First-principles data

Calculations on MnLiF4 (space group #14) with a test of r2SCAN+U's magnetic order (no splitting calculated) yield a mean altermagnetic spin-splitting energy calculated with the HSE06 hybrid functional of 0.000 eV. With DFT (r2SCAN), we obtain for Zn3Co12Fe2La2 (space group #155) a net magnetic moment μ of 1.27 Bohr magnetons per atom. With r2SCAN+rVV10, we obtain for Lu2Bi2Hf3S12 (space group C2/m) a heat of formation of -1.53 eV per atom. Calculations on Na2Pd4O9 (space group Cm) with the learned potential PET-MAD, at its own relaxed structure and not DFT's yield a MLIP-relaxed volume of 13.55 Å3/atom, a MLFF-predicted E_form after MLFF relaxation of -0.750 eV per atom and an energy relative to competing phases from a machine-learning potential at its own optimized geometries of 59 meV atom⁻¹. Calculations on tungsten trifluoride (space group #193) (non-spin-polarized) with r2SCAN+rVV10 yield a density ρ of 7.18 g cm⁻³, a cohesive energy per atom of 4.48 eV per atom and a D(EF) of 0.947 per eV per atom. With r2SCAN+rVV10, we obtain for SnSr2 (space group #225) a bulk elastic modulus of 28 GPa. With r2SCAN+rVV10, we obtain for K3SbS4 (space group I-43m) a density ρ of 2.72 g cm⁻³, a formation energy with respect to competing phases of 6 meV atom⁻¹ and a cohesive energy per atom of 3.31 eV per atom. Calculations on barium bromide (space group #164) with DFT-PBE yield an atomic volume of 49.0 Å3/atom. Measurements on BaBr2 (Pnma) find a volume of 33.90 Å³/atom (diffraction). Calculations on FeKAs2 (space group #11) (double counting: fixed, kelvin: 600) with PBEsol+DMFT at 600 K with a fixed double counting, paramagnetic yield a paramagnetic DMFT band gap of 0.0 eV, a mass enhancement m*/m from DFT+DMFT of 2.5, a DMFT Sommerfeld coefficient per mole of formula units of 20.6 mJ/(mol K²), a max. long-lived local moment mz (DMFT, PM phase) of 1.3 μ_B and a largest single-axis instantaneous local moment from dynamical mean-field theory of 2.17 μ_B. With DFT (r2SCAN), we obtain for thallium hexafluorosilicate (space group #225) an atomic volume of 16.7 Å3/atom. With DFT (r2SCAN), we obtain for GaCdAu (space group #189) a heat of formation of -0.16 eV per atom. With DFT (r2SCAN), we obtain for ReRuO4 (space group #13) a theoretical energy band gap of 0.00 eV. Calculations on tantalum oxytriiodide (space group #12) with r2SCAN+D4 yield a net magnetic moment μ of 0.00 Bohr magnetons per atom. Calculations on PdAs2F12 (space group #2) with r2SCAN+rVV10 yield a highest magnetic moment on any atom of 1.47 μ_B, a μ0M of 0.00 T and an energetic preference for ferromagnetism over the lowest-lying alternative ordering of -1 meV per magnetic atom. With r2SCAN+rVV10, we obtain for CuPbO2 (space group #129) a bulk elastic modulus of 65 GPa. With DFT (r2SCAN), we obtain for Al3Zr3C5 (space group #187) a density ρ of 5.13 g cm⁻³, a formation energy with respect to competing phases of 25 meV atom⁻¹, a cohesive energy per atom of 6.66 eV per atom and a D(EF) of 0.14 per eV per atom. Measurements on Al3Zr3C5 (P63/mmc) find a density of 5.02 g/cm³ (ceramic). Calculations on CsK4F5 (space group I4/mmm) with DFT (r2SCAN) yield a theoretical direct gap Eg^dir of 6.20 eV. Calculations on tetragonal copper manganese arsenide (space group #129) (compare: mixture) with DFT (LDA) yield a LDA equilibrium volume of 12.73 Å3/atom, a formation energy in the local density approximation of 0.038 eV per atom and a LDA max. site moment of 2.47 μ_B. Calculations on Cu2Li2TeO6 (space group #12) with DFT (r2SCAN) yield a theoretical direct gap Eg^dir of 1.66 eV. Calculations on Ni2Te (space group #63) with r2SCAN+rVV10 yield a heat of formation of -0.07 eV per atom. With DFT (r2SCAN), we obtain for B2 YCd (space group Pm-3m) an average energy of a set of vacancies of 1.50 eV. With DFT (r2SCAN), we obtain for SrAg3P2O8 (space group #12) a net magnetic moment μ of 0.00 Bohr magnetons per atom. Calculations on GeTa4Te4 (space group #72) with DFT-PBE yield a density ρ of 7.94 g cm⁻³, a cohesive energy per atom of 5.47 eV per atom and a D(EF) of 0.11 per eV per atom. Calculations on NbLiCs2S4 (space group #70) with r2SCAN+rVV10 yield a net magnetic moment μ of 0.00 Bohr magnetons per atom.